{"compound": "demicheleite-(Br) (BiSBr)", "system": "start: PBE", "method": "G₀W₀@PBE", "minimum direct bandgap Eg,dir (PBE+G0W0) [eV]": 2.81, "PBE-based G0W0 lowest direct band gap minus fundamental band gap [eV]": 0.16, "expt.": "BiSBr (Pnma): smallest direct gap 1.97 eV (nanostructure, diffuse reflectance)"}